Task: estimate the r2SCAN+D3(BJ) result for GeBr3 (space group R-3).
Answer: V/N 35 Å3/atom

Task: estimate the CHGNet 0.3.0 (machine-learned potential) result for HfTi$_2$Cu$_4$Si$_4$ (space group No. 44) (+0.5% (010) biaxial strain).
Answer: V/N 14 Å3/atom

Q: What does GGA-PBEsol give for ordered In$_{0.4}$Ga$_{0.6}$P$_{0.8}$As$_{0.2}$ (space group No. 8) (+2% axial strain in the [100] direction)?
A: The V/N is 23 Å3/atom.

Q: What does GGA-PBEsol give for MnP-type NiGe (-1.5% axial strain in the [001] direction)?
A: The V/N is 13 Å3/atom.
In experiments on unstrained NiGe (Pnma), the volume is 13.40 Å³/atom (diffraction).

Task: estimate the OFR2 result for VZrCN (space group No. 99).
Answer: V/N 11 Å3/atom

Q: What does GGA-PBEsol give for Bi2Te3O10 (space group C2/c) (-2.25% biaxial strain in the (001) plane)?
A: The V/N is 15 Å3/atom.

Q: What does r²SCAN give for InZnVF$_6$ (space group No. 149) (alternating spin-up and spin-down (0001) planes)?
A: The V/N is 16 Å3/atom.

Task: estimate the HSE06+D3 result for C$_8$H$_6$Br$_4$ (space group No. 2).
Answer: V/N 15 Å3/atom
In experiments on it, the volume is 14.70 Å³/atom (100 K, diffraction).

Q: What does rev-vdW-DF2 give for S (space group No. 58) (+2.4% (010) biaxial strain)?
A: The V/N is 26 Å3/atom.
In the lab, unstrained S (Pnnm) shows a volume of 26.05 Å³/atom (diffraction).

Task: estimate the MACE-MPA-0 (machine-learned potential) result for CdNbO$_3$ (space group No. 148).
Answer: V/N 16 Å3/atom

Task: estimate the SevenNet-0 (machine-learned potential) result for ordered Mg$_{0.875}$Zn$_{0.125}$ (space group No. 187) (-1% axial strain in the [1$\bar{1}$00] direction).
Answer: V/N 22 Å3/atom

Q: What does GGA-PBEsol give for ScPd2Ga4 (space group R-3m) (-2% uniaxial strain along [11-20])?
A: The V/N is 16 Å3/atom.

Q: What does GGA-PBEsol give for LaFe$_2$BiO$_6$ (space group No. 148) (remark: not the ground state)?
A: The V/N is 15 Å3/atom.

Q: What does GGA-PBEsol give for PdPt$_2$AsTe (space group No. 11)?
A: The V/N is 19 Å3/atom.

Q: What does r2SCAN+rVV10 give for Nb$_3$Ru$_6$Ti$_2$Al (space group No. 71)?
A: The V/N is 15 Å3/atom.

Q: What does GGA-PBEsol give for ordered Hf$_{0.5}$Ti$_{0.5}$ZrO (space group No. 1) (under an applied pressure of 4.5 GPa)?
A: The V/N is 14 Å3/atom.